{"formula": "RuCo3Si8", "sg": "Pm-3m", "xc": "GFN1-xTB (tight binding)", "volume [Å³ per atom]": 14.4}
{"formula": "Al2ZnO4 spinel", "xc": "GGA-PBEsol", "volume [Å³ per atom]": 9.5, "lab value": "volume = 9.44 Å³/atom (diffraction)"}
{"formula": "ordered Mg2Sn0.5Si0.5O4", "sg": "F-43m", "xc": "GGA-PBEsol", "volume [Å³ per atom]": 10.4}
{"formula": "CsK", "sg": "P4/mmm", "xc": "MS2", "remark": "doubtful: it relaxed to a cell whose proportions differ from the given one's by over 8%", "volume [Å³ per atom]": 96.1}
{"formula": "Ge2Sb2S5", "sg": "Cm", "xc": "DFT-LDA", "volume [Å³ per atom]": 22.0}
{"formula": "CdPSe3", "sg": "R-3", "xc": "r2SCAN+D3(BJ)", "volume [Å³ per atom]": 24.7}
{"formula": "Cu3Ru", "sg": "Pm-3m", "xc": "PET-OMat-S (machine-learned potential)", "volume [Å³ per atom]": 12.5}
{"formula": "Al3As2Sb", "sg": "P3m1", "xc": "GGA-PBE", "volume [Å³ per atom]": 25.6}
{"formula": "ordered Ba0.5Sr1.5ZrSnO6", "sg": "I4mm", "xc": "GGA-PBEsol", "volume [Å³ per atom]": 13.9}
{"formula": "Nb6SnPb", "sg": "Pm-3", "xc": "r²SCAN", "volume [Å³ per atom]": 18.9}
{"formula": "VTa2C3", "sg": "Immm", "xc": "PET-OMat-S (machine-learned potential)", "volume [Å³ per atom]": 10.6}
{"formula": "Ge2As2O", "sg": "Cmc2_1", "xc": "GGA-PBEsol", "volume [Å³ per atom]": 21.0}
{"formula": "Al2AsPO8", "sg": "I-4", "xc": "GGA-PBEsol", "volume [Å³ per atom]": 16.1}
{"formula": "In3Li", "sg": "Pm-3m", "xc": "GGA-PBEsol", "volume [Å³ per atom]": 22.4}
{"formula": "La2TaSbO8", "sg": "Cm", "xc": "SevenNet-0 (machine-learned potential)", "volume [Å³ per atom]": 14.0}
{"formula": "pyrite-type PdSe2", "xc": "GGA-PBE", "volume [Å³ per atom]": 20.5, "lab value": "PdSe2 (Pbca): volume = 21.20 Å³/atom (diffraction)"}